First-principles data

## 3R-GaSe
DFT (LDA) results
bulk modulus B_0: 31 GPa
observed: GaSe (P-6m2): bulk modulus = 35.5 GPa (synchrotron X-ray diffraction in a diamond anvil cell)

## Li₇SbO₆ (R3)
DFT-PBEsol results
bulk modulus B_0: 93 GPa

## Mg₄As₂BrCl (P2/m)
DFT-PBE results
bulk modulus B_0: 47 GPa

## PtAl7 (R-3m)
PET-OMat-S (machine-learned potential) results
bulk modulus B_0: 84 GPa

## AlScInN3 (C2/m), C2 order with 57% unlike pairs
PET-OMat-S (machine-learned potential) results
bulk modulus B_0: 199 GPa

## HfSnGe2O8 (Cmm2)
DFT-PBEsol results
bulk modulus B_0: 214 GPa

## MnPt₂Ni₉ (Cmmm)
PET-OMat-S (machine-learned potential) results
bulk modulus B_0: 189 GPa

## Al3N2As (P3m1)
DFT-PBE results
bulk modulus B_0: 114 GPa

## Ni4SiTi3 (Pm)
PET-OMat-S (machine-learned potential) results
bulk modulus B_0: 162 GPa

## AlInN2 (P4/mmm), on the lattice of ScInN2
DFT-PBE results
bulk modulus B_0: 111 GPa

## B₂NP (P-6m2)
DFT (LDA) results
bulk modulus B_0: 95 GPa

## Pb3CdTe4 (I4/mmm)
GFN1-xTB (tight binding) results
bulk modulus B_0: 82 GPa

## Si
MACE-MPA-0 (machine-learned potential) results
bulk modulus B_0: 86 GPa
observed: bulk modulus = 97.9 GPa (diamond, isothermal)

## KMgP (P4/nmm)
PET-OMat-S (machine-learned potential) results
bulk modulus B_0: 29 GPa

## In₈N₇P (Cm)
SevenNet-l3i5 (machine-learned potential) results
bulk modulus B_0: 113 GPa

## Al₄PN₃ (P-43m)
PBE+D3 results
bulk modulus B_0: 150 GPa

## Al₃AsSb₂ (Imm2)
DFT-PBE results
bulk modulus B_0: 54 GPa

## Ba₃TaZr₂O₉ (P4/mmm)
MACE-MPA-0 (machine-learned potential) results
bulk modulus B_0: 152 GPa

## ZnSe
PBE+D3(BJ) results
bulk modulus B_0: 63 GPa
observed: bulk modulus = 61.8 GPa

## SnSi3CGe3 (R3m)
PET-OMat-S (machine-learned potential) results
bulk modulus B_0: 78 GPa

## InBNP (P3m1)
PBE+D4 results
bulk modulus B_0: 132 GPa

## VMo₄Si₁₀ (I4/mmm)
PET-OMAD-S (machine-learned potential) results
bulk modulus B_0: 196 GPa

## CdHgS₂ (P3m1), fixed CdHgSe₂ cell
DFT-PBEsol results
bulk modulus B_0: 31 GPa

## KSbS₂ (R-3m)
DFT-PBE results
bulk modulus B_0: 40 GPa

## MoSiAs (P4/nmm)
PET-OMAD-S (machine-learned potential) results
bulk modulus B_0: 161 GPa

## Y₂ScBN₄ (I4/mmm)
DFT-PBE results
bulk modulus B_0: 134 GPa

## rock-salt AlSb (Fm-3m)
RPBE results
bulk modulus B_0: 58 GPa
observed: AlSb (4-coordinated, F-43m): bulk modulus = 57.3 GPa

## Ca₂ZnO₂Cl₂ (I4/mmm)
MACE-MPA-0 (machine-learned potential) results
bulk modulus B_0: 64 GPa

## In₄Ga₂P₅As (Pm)
PET-OMAD-S (machine-learned potential) results
bulk modulus B_0: 66 GPa

## Ti3AlC2 (P63/mmc)
MACE-MPA-0 (machine-learned potential) results
bulk modulus B_0: 141 GPa
observed: bulk modulus = 165 GPa (sound velocities)

## ScAlN₂ (P3m1)
PET-OMat-S (machine-learned potential) results
bulk modulus B_0: 156 GPa

## Cd5ZnS3Se3 (P3m1)
MACE-MPA-0 (machine-learned potential) results
bulk modulus B_0: 47 GPa